DFT results

Formula & Space group & Case & Method & Remark & Result & measured \\
\hline
ScN & P63/mmc, No. 194 & under +2.25% shear between [0001] and [1-100] & DFT (LDA) & - & average nearest-neighbour interatomic distance 2.117 Å; distance from nitrogen to the closest atom in its first coordination shell 2.117 Å; longest N bond length in the first coordination shell 2.212 Å & - \\
ordered Sr0.5Ca0.5TiO3 & Cmcm, No. 63 & (001) plane strained biaxially by -1% & DFT-PBEsol & - & atomic volume 11 Å³/atom & - \\
Sc2GaN3 & I4/mmm, No. 139 & - & DFT-PBE & - & atomic volume 11 Å³/atom & - \\
Bi2Se & P-3m1, No. 164 & +3.6% [11-20] uniaxial strain, lateral dimensions fixed & GFN1-xTB (tight binding) & doubtful: it relaxed to a cell whose proportions differ from the given one's by over 8% & E_strained − E_unstrained -8.066 meV/atom; uniaxial stress σ (positive in tension) 0.894 GPa & - \\
VNbC2 & P-6m2, No. 187 & (0001) plane strained biaxially by -4.5% & MACE-MPA-0 (machine-learned potential) & - & atomic volume 10 Å³/atom & - \\
Al2B2N3As & Cm, No. 8 & - & DFT-r2SCAN & - & average DOS within approximately ±0.2 eV of the Fermi level 0.132 states/eV per atom & - \\
MnGaGe & P4/nmm, No. 129 & (100) plane strained biaxially by +1% & DFT-PBE & - & average DOS within approximately ±0.2 eV of the Fermi level 0.552 states/eV per atom; largest on-site spin moment 2.074 μB; E_strained − E_unstrained 0.824 meV/atom; average in-plane stress (tensile positive) 1.323 GPa & unstrained MnGaGe (Cu2Sb type, P4/nmm): ordered moment 1.66 μB (for Mn, M(I) site) \\
ScNbO4 & P21, No. 4 & at the lattice parameters of YNbO4 & DFT-PBEsol & - & computed VBM–CBM gap 2.6 eV & unstrained ScNbO4 (monoclinic wolframite-type, P2/c): band gap 4.8 eV (powder, UV-vis diffuse reflectance) \\
Cs2Pt3S2Se2 & Fmm2, No. 42 & (001) plane strained biaxially by -1% & DFT-PBE & - & atomic volume 30 Å³/atom & - \\
ordered In0.4Al0.6P0.4As0.6 & Imm2, No. 44 & - & revTPSS & - & computed direct band gap 1.412 eV & - \\
GeSc2SeTe3 & Imm2 & - & DFT (LDA) & - & longest Ge bond length in the first coordination shell 3.079 Å & - \\
Hf3SnO8 & P-4m2, No. 115 & external pressure of 12 GPa & RPBE & - & computed VBM–CBM gap 2.8 eV & - \\
Pb3MgSnS5 & I4mm, No. 107 & - & DFT (LDA) & - & atomic volume 23 Å³/atom & - \\
hexagonal ReB2 & P63/mmc, No. 194 & external pressure of 4 GPa & DFT (LDA) & - & atomic volume 9 Å³/atom & ReB2 (P63/mmc) at ambient pressure: volume 9.08 Å³/atom (diffraction) \\
PbSiGe2 & P3m1, No. 156 & +1.6% biaxial strain in (0001), no Poisson relaxation & DFT-PBE & - & average DOS within approximately ±0.4 eV of the Fermi level 0.176 states/eV per atom; E_strained − E_unstrained 4.694 meV/atom; average in-plane stress (tensile positive) 1.728 GPa & - \\
AlB2-type VB2 & P6/mmm & -3% biaxial strain in the (0001) plane, other dimensions held & DFT-PBEsol & - & computed VBM–CBM gap 0.0 eV & unstrained VB2 (P6/mmm): band gap 0 eV (a metal, no gap) \\
m-HfO2 & - & - & PET-OMAD-S (machine-learned potential) & - & atomic volume 11 Å³/atom & volume 11.53 Å³/atom (diffraction) \\
Ti4Co7Ge6 & Im-3m, No. 229 & -1% axial strain in the [111] direction & DFT-PBEsol & doubtful & average DOS within approximately ±0.4 eV of the Fermi level 0.609 states/eV per atom & - \\
In3PSb2 & I-4m2, No. 119 & +1.5% biaxial strain in (001), no Poisson relaxation & PBE+D3(BJ) & without LO-TO splitting & ω_max(Γ) 261 1/cm & - \\
Pd5CoGe3 & Amm2, No. 38 & - & WC & - & atomic volume 14 Å³/atom & - \\
ordered AlAs0.5Sb0.5 & Cm, No. 8 & 44% unlike-species pairs, Cm ordering & HSE06@PBE & - & computed VBM–CBM gap 1.3 eV & - \\
Ge5Si & P3m1, No. 156 & - & DFT-PBE & - & a-axis length 4.041 Å; c 9.886 Å; theoretical density 4.647 g cm⁻³; average nearest-neighbour interatomic distance 2.460 Å; distance from silicon to the closest atom in its first coordination shell 2.431 Å; longest Si bond length in the first coordination shell 2.460 Å & - \\
Ho2Ni3Si5 & Ibam, No. 72 & - & DFT-PBE & - & a-axis length 9.572 Å; lattice parameter b 11.10 Å; c 5.624 Å & a = 9.525, b = 11.059, c = 5.603 Å (polycrystal, 10 K, neutron powder diffraction just above the Néel point, on the paper's own axes) \\
spinel Ge3N4 & - & - & revTPSS & - & atomic volume 10 Å³/atom & - \\
ordered CuIn0.5Al0.5O2 & P2/m, No. 10 & - & PBE+U & doubtful & direction-averaged hole mass mh (harmonic mean) 1.276 m_0 & - \\
BaWO3 & Pm-3m, No. 221 & - & DFT-r2SCAN & - & bulk elastic modulus 206 GPa & - \\
cubic PbZrO3 & - & - & optB88-vdW & - & Voigt-Reuss-Hill Poisson ratio ν_VRH 0.281; longitudinal wave speed cL in a polycrystal 5.874 km/s; polycrystalline transverse sound velocity 3.243 km/s; θD^el 439.4 K & - \\
SnSiO4 & P-3m1 & - & rigid-ion Morse (force field) & without LO-TO splitting & ω_max(Γ) 1100 1/cm & - \\
NbNi9In2 & P4/mmm, No. 123 & - & PET-OMat-S (machine-learned potential) & - & bulk elastic modulus 171 GPa & - \\
HfNbCr2Mo4 & P4/mmm, No. 123 & +2% axial strain in the [001] direction & DFT-r2SCAN & doubtful: the average over energy may be far from the value at the Fermi level itself, and can even change the other way & average DOS within approximately ±0.2 eV of the Fermi level 0.714 states/eV per atom & - \\
Ga2AlN3 & P3m1 & - & DFT-PBE & - & a-axis length 3.188 Å; c 15.52 Å; theoretical density 5.068 g cm⁻³; average nearest-neighbour interatomic distance 1.936 Å; distance from gallium to the closest atom in its first coordination shell 1.953 Å; longest Ga bond length in the first coordination shell 1.985 Å & - \\
Ga2NP & P3m1, No. 156 & - & DFT-PBE & - & average DOS within approximately ±0.2 eV of the Fermi level 0.083 states/eV per atom & - \\